Rh4Sn3Pb5 (P-43m); DFT-r2SCAN; lowest optical phonon frequency at Γ (imaginary shown as negative): 46.18 cm⁻¹
sphalerite (ZnS), uniaxially strained by -1% along [001]; DFT-r2SCAN; E_strain: 0.359 meV per atom; uniaxial stress (tension positive): -0.580 GPa
AgIn2 (P6_3/mmc); optB88-vdW; volume: 23.9 A^3/atom; vs experiment: AgIn2 (I4/mcm): volume = 22.17 Å³/atom (diffraction)
orthorhombic tridymite (SiO2) (C222_1), +1.6% [100] uniaxial strain, lateral dimensions fixed; PET-OMAD-S+D3(BJ) (machine-learned potential); E_strain: 0.670 meV per atom; uniaxial stress (tension positive): 0.940 GPa